When the (100) surface of Y2Ni2Al (Immm) (8.3 Å film) is calculated with AM05, the calculated band gap is 0.00 eV. We ran optB88-vdW on a (001)-oriented film of strontium sulfide (about 9 Å thick, with Pb for the outermost Sr) and found that its calculated band gap is 0.95 eV. We ran HSE06@PBE on the (112̄0) surface of CdZnSSe (R3m) (6.0 Å film) and found that its calculated band gap is 2.78 eV. As measured, Cd0.5Zn0.5S0.5Se0.5 (wurtzite, P63mc) has a band gap of 2.43 eV (film, 300 K, optical transmission). We ran PW91 on the (111) surface of cubic strontium fluoride (Fm3̄m) (13.3 Å film) and found that its calculated band gap is 6.61 eV. We ran PBEsol on the (100) surface of K₂PtH₄ (potassium platinum hydride) (I4/mmm) (5.7 Å film) and found that its calculated band gap is 3.02 eV. We ran HSE06 on the (010) surface of In₄AlAs₅ (indium aluminum arsenide) (Cm) (6.5 Å film) and found that its calculated band gap is 1.10 eV. We ran HSE06@PBE on the (112̄0) surface of Na₂Li₂TeSe (R3m) (9.4 Å film) and found that its calculated band gap is 2.98 eV. We ran PBE on the (110) surface of rock-salt titanium carbide (Fm3̄m) (15.3 Å film) and found that its calculated band gap is 0.00 eV.